Computed values

Cd5Se3Te2 (space group R3m) was studied in Hartree-Fock+SOC, where its average volume per atom equals 34.0 Å³/atom. In3GaSe4 (space group R3m) was studied in HSE06+D3(BJ), where its calculated band gap equals 1.11 eV. Within PET-OMat-S (machine-learned potential), CsAlH2 (space group Cmcm) (remark: without LO-TO splitting) is found to have a highest phonon wavenumber at q = 0 (without LO–TO splitting) of 1567 1/cm. Within PBEsol+U, HgCd3STe3 (space group Amm2) is found to have a calculated band gap of 0.00 eV. Within optB88-vdW, SnZr3STe7 (space group P3m1) is found to have an electronic density of states near the Fermi level (within about 0.4 eV) of 0.336 states/eV per atom. ZnGaSnBi3 (space group C2) was studied in PET-OMat-S (machine-learned potential), where its ω_max(Γ) of the simulation cell equals 164.4 1/cm. L10 AuCu (space group P4/mmm) was studied in HSE06, where its average volume per atom equals 14.8 Å³/atom. Experimentally, AuCu (P4/mmm) has a volume of 14.39 Å³/atom (diffraction). rock-salt NaBr (space group Fm-3m) (+1.12% shear strain between [110] and [001]) was studied in WC, where its calculated minimum vertical band gap equals 4.025 eV. Experiment gives unstrained NaBr (Fm-3m) a band gap of 7.1 eV. Within r²SCAN+rVV10, Ag2WS4 (space group I-42m) is found to have an average volume per atom of 24.0 Å³/atom. NbTe2Br2 (space group P-1) was studied in r²SCAN+D3(BJ), where its calculated density equals 5.720 g/cm3, its average distance from each atom to its closest neighbor equals 2.733 angstrom, its length of lattice vector a equals 6.797 angstrom, its b equals 7.034 angstrom, its c equals 7.783 angstrom and its average distance from the Te site to its first coordination shell equals 2.647 angstrom. Within HISS+SOC, Ba2ReH7 (space group Cm) (under biaxial strain of -0.8% in the (001) plane) is found to have a calculated minimum vertical band gap of 2.954 eV. Rb2TaNbO6 (space group R3m) was studied in PBEsol, where its bulk modulus equals 124 GPa. PbGe2Te3 (space group Cm) was studied in HSE06, where its formation energy from the elements equals -0.17 eV/atom. Within r2SCAN, cubic CaSiO3 perovskite (space group Pm-3m) is found to have an ε_s of 19.9. Experiment gives CaSiO3 (wollastonite, P-1) a static permittivity of 6.6 (ceramic, at 1 MHz). GaAl2N3 (space group P-3m1) (-1% uniaxial strain along [11-20]) was studied in r2SCAN, where its elastic strain energy equals 1.488 meV/atom and its uniaxial stress σ (positive in tension) equals -5.370 GPa. Within HSE06, CsWBr6 (space group R-3m) is found to have an average volume per atom of 37.6 Å³/atom.